Measurements on MgMoO4 (C2/m) find an optical gap of 4.97 eV (the energy at which the edge's Urbach tails converge, from 100 to 500 K, by optical absorption, on a single crystal). We ran hybrid DFT (HSE06) on N_O (3-fold site) in magnesium molybdate (Cmcm) (1 in 24) and found that its computed largest gap near EF is 2.612 eV, its computed highest occupied to lowest unoccupied eigenvalue gap is 2.612 eV, its total spin magnetic moment of the cell is 1 Bohr magnetons and its maximum site-projected spin moment is 0.651 Bohr magnetons.
When K1 Te5 Tl1 (Cm) is calculated with hybrid DFT (HSE06), the computed largest gap near EF is 0.640 eV and the computed highest occupied to lowest unoccupied eigenvalue gap is 0.640 eV.
When Ge_B in hexagonal magnesium boronitride (16.7% Ge) is calculated with DFT (r2SCAN), the computed largest gap near EF is 0.649 eV and the computed highest occupied to lowest unoccupied eigenvalue gap is 0.649 eV.
When neutral Al_Ga in Al1 B2 Ga1 P4 (Pm) (64-atom cell) is calculated with r²SCAN0, the computed largest gap near EF is 2.020 eV and the computed highest occupied to lowest unoccupied eigenvalue gap is 2.020 eV.
When neutral V_Cl (site 1 of 2) in Cl5 Cs2 Ni1 (I4mm) (32-atom cell) is calculated with hybrid DFT (HSE06) (remark: doubtful), the computed largest gap near EF is 1.016 eV.
When neutral Seᵢ in lithium hydroselenide (Cc) (72-atom cell) is calculated with MN15, the computed largest gap near EF is 4.960 eV and the computed highest occupied to lowest unoccupied eigenvalue gap is 4.960 eV.
We ran GW (G₀W₀@r²SCAN) on O8 P2 W1 (C2/m) and found that its computed largest gap near EF is 4.580 eV and its computed highest occupied to lowest unoccupied eigenvalue gap is 4.580 eV.
When a neutral N vacancy (site 2 of 6) in Sc4InAlN6 (Pmm2) (48-atom cell) is calculated with hybrid DFT (HSE06), the computed largest gap near EF is 0.930 eV and the computed highest occupied to lowest unoccupied eigenvalue gap is 0.000 eV.
When neutral V_Zn (site 2 of 2) in Cd1 Mg1 O6 Zn4 (P3) (36-atom cell) is calculated with hybrid DFT (HSE06), the computed largest gap near EF is 1.746 eV, the computed highest occupied to lowest unoccupied eigenvalue gap is 0.114 eV, the total spin magnetic moment of the cell is 2 Bohr magnetons and the maximum site-projected spin moment is 0.502 Bohr magnetons.
We ran hybrid DFT (HSE06) on CdZnSiO4 (Cm) and found that its computed largest gap near EF is 3.066 eV and its computed highest occupied to lowest unoccupied eigenvalue gap is 3.066 eV.
When Al3 As2 Sb1 (P6₃mc) is calculated with hybrid DFT (HSE06), the computed largest gap near EF is 1.434 eV and the computed highest occupied to lowest unoccupied eigenvalue gap is 1.434 eV.
We ran hybrid DFT (HSE06) on Al4 Ga3 In1 P8 (P1) and found that its computed largest gap near EF is 2.158 eV and its computed highest occupied to lowest unoccupied eigenvalue gap is 2.158 eV.
When neutral Ca_Zn in Ca2 O3 Zn1 (Immm) (30-atom cell) is calculated with r²SCAN+D3(BJ), the computed largest gap near EF is 3.816 eV and the computed highest occupied to lowest unoccupied eigenvalue gap is 3.816 eV.
We ran hybrid DFT (HSE06) on As3 Ga2 In1 (P31m) and found that its computed largest gap near EF is 0.689 eV and its computed highest occupied to lowest unoccupied eigenvalue gap is 0.689 eV.
When Ge_Ga in Al1 Ga1 Mg1 O4 (C2/m) (1 in 6) is calculated with EV93, the computed largest gap near EF is 2.777 eV and the computed highest occupied to lowest unoccupied eigenvalue gap is 0.062 eV.
We ran HSE06+D3(BJ) on As substituting for S in Hf2TiSSe5 (P3m1) (1 in 4) and found that its computed largest gap near EF is 0.393 eV and its computed highest occupied to lowest unoccupied eigenvalue gap is 0.000 eV.
When PdSiS3 (C2/m) is calculated with hybrid DFT (HSE06), the computed largest gap near EF is 2.324 eV and the computed highest occupied to lowest unoccupied eigenvalue gap is 2.324 eV.
As measured, undoped B (phase not stated) has a band gap of 1.55 eV (298 K). We ran hybrid DFT (HSE06) on O_B (7-fold site) in α-elemental boron (R-3m) (1 in 48) and found that its computed largest gap near EF is 0.736 eV, its computed highest occupied to lowest unoccupied eigenvalue gap is 0.736 eV, its total spin magnetic moment of the cell is 1 Bohr magnetons and its maximum site-projected spin moment is 0.219 Bohr magnetons.
We ran DFT (r2SCAN) on neutral Al_Cu in Al1 Cd1 Cu1 S3 (Cm) (36-atom cell) and found that its computed largest gap near EF is 1.036 eV and its computed highest occupied to lowest unoccupied eigenvalue gap is 0.000 eV.
We ran mBEEF on Cd1 Mg1 S1 Se1 (Cm) and found that its computed largest gap near EF is 2.451 eV and its computed highest occupied to lowest unoccupied eigenvalue gap is 2.451 eV.
When Pd substituting for Mo in ZrMo2O8 (P-3m1) (16.7% Pd) is calculated with DFT (LDA) (remark: doubtful), the computed largest gap near EF is 1.771 eV.
We ran hybrid DFT (HSE06) on S substituting for N in CsCdN3O6 (R3) (8.33% S) and found that its computed largest gap near EF is 2.352 eV, its computed highest occupied to lowest unoccupied eigenvalue gap is 2.352 eV, its total spin magnetic moment of the cell is 1 Bohr magnetons and its maximum site-projected spin moment is 0.174 Bohr magnetons.
We ran B3LYP on In5Ga3As4Sb4 (P1) (remark: doubtful) and found that its computed largest gap near EF is 0.421 eV and its computed highest occupied to lowest unoccupied eigenvalue gap is 0.421 eV.
In experiments on undoped Br2 O5 Sb4 (P21/c), the band gap is 3.4 eV (powder, UV-vis absorption edge). We ran DFT-PBEsol on neutral V_Br in Br2 O5 Sb4 (P2₁/c) (44-atom cell) (remark: doubtful: the cell isn't fully relaxed) and found that its computed largest gap near EF is 1.736 eV and its computed highest occupied to lowest unoccupied eigenvalue gap is 0.131 eV.
We ran r²SCAN0 on Cs2 Sb2 Sn1 (C2/c) and found that its computed largest gap near EF is 2.049 eV and its computed highest occupied to lowest unoccupied eigenvalue gap is 2.049 eV.
As measured, undoped ZnSnO3 (R-3) has a band gap of 3.7 eV (powder, optical absorption). When Cd_Sn in ilmenite zinc tin trioxide (25% Cd) is calculated with hybrid DFT (HSE06), the computed largest gap near EF is 1.851 eV, the computed highest occupied to lowest unoccupied eigenvalue gap is 0.973 eV, the total spin magnetic moment of the cell is 2 Bohr magnetons and the maximum site-projected spin moment is 0.339 Bohr magnetons.
When Se_O in cubic double perovskite strontium aluminum tantalate (1 in 24) is calculated with SCAN0, the computed largest gap near EF is 5.567 eV and the computed highest occupied to lowest unoccupied eigenvalue gap is 5.567 eV.
Measurements on undoped GaSe (P-6m2) find a band gap of 1.91 eV (spectroscopic ellipsometry). We ran DSH on Au_Se (site 2 of 2) in 2H epsilon-gallium monoselenide (1 in 16) (remark: doubtful) and found that its computed largest gap near EF is 0.579 eV, its total spin magnetic moment of the cell is 0.500 Bohr magnetons and its maximum site-projected spin moment is 0.061 Bohr magnetons.
When neutral V_S in Na1 P1 Pd1 S4 (Fmmm) (28-atom cell) is calculated with hybrid DFT (HSE06), the computed largest gap near EF is 2.127 eV and the computed highest occupied to lowest unoccupied eigenvalue gap is 2.127 eV.
When Sc2BiSbTe6 (Cm) is calculated with HSE06+D3(BJ), the computed largest gap near EF is 1.188 eV and the computed highest occupied to lowest unoccupied eigenvalue gap is 1.188 eV.
We ran OFR2 on Sb_Te (site 1 of 3) in ordered CdSe₀.₁₂₅Te₀.₈₇₅ (Fmm2) (14.3% Sb) and found that its computed largest gap near EF is 0.571 eV and its computed highest occupied to lowest unoccupied eigenvalue gap is 0.000 eV.
When Ag1 K1 P1 Rb1 (Amm2) is calculated with hybrid DFT (HSE06), the computed largest gap near EF is 1.773 eV and the computed highest occupied to lowest unoccupied eigenvalue gap is 1.773 eV.